Computed values

Q: What does MACE-MPA-0 (machine-learned potential) give for GeHfO8TiZr [Pmmm, #47]?
A: The volume is 11.6 Å³/atom.

Q: What does MACE-MPA-0 (machine-learned potential) give for Ti8CN3 [C222]?
A: The volume is 13.0 Å³/atom.

Q: What does PET-OMAD-S+D3(BJ) (machine-learned potential) give for HfSSe [P3m1]?
A: The volume is 21.4 Å³/atom.

Q: What does MACE-MPA-0 (machine-learned potential) give for TiNi5BSi2 [Amm2]?
A: The volume is 10.9 Å³/atom.

Task: estimate the PET-MAD-S 1.6+D3(BJ) (machine-learned potential) result for Sb2Se3 [Pnma, #62].
Answer: volume 27.9 Å³/atom
As measured, it has a volume of 26.92 Å³/atom (diffraction).

Task: estimate the PET-OMat-S (machine-learned potential) result for AlFe4GaO8 [F-43m, #216].
Answer: volume 10.6 Å³/atom

Q: What does PET-OMAD-S (machine-learned potential) give for GaLi2PTe [P4/mmm, #123]?
A: The volume is 19.6 Å³/atom.

Task: estimate the SevenNet-l3i5 (machine-learned potential) result for TiO2 [P3221].
Answer: volume 20.2 Å³/atom
Measurements on TiO2 (P42/mnm) find a volume of 10.41 Å³/atom (diffraction).

Q: What does DFT (PBE) give for O12Sc4Zr3 [R-3, #148]?
A: The volume is 12.3 Å³/atom.

Q: What does DFT (PBEsol) give for HfTi2VO8 [P2/m]?
A: The volume is 10.7 Å³/atom.

Task: estimate the PET-OMat-S (machine-learned potential) result for Al6Co2CuPt3 [Pmm2, #25].
Answer: volume 13.5 Å³/atom

Task: estimate the DFT (PBE) result for Sn3Si2GeO12 [P2].
Answer: volume 16.7 Å³/atom

Q: What does DFT (PBEsol) give for AlGa2In2N8Y3 [Cm, #8]?
A: The volume is 12.0 Å³/atom.

Task: estimate the DFT (PBE) result for Au2Na [P63/mmc, #194].
Answer: volume 21.0 Å³/atom
Experimentally, Au2Na (Fd-3m) has a volume of 20.16 Å³/atom (diffraction).

Q: What does DFT (PBEsol) give for Br2Cl3Cs2IPb2 [Pmm2, #25]?
A: The volume is 39.3 Å³/atom.

Task: estimate the SevenNet-l3i5 (machine-learned potential) result for ordered Hf0.5Zr0.5O2 [Pmmn, #59].
Answer: volume 11.5 Å³/atom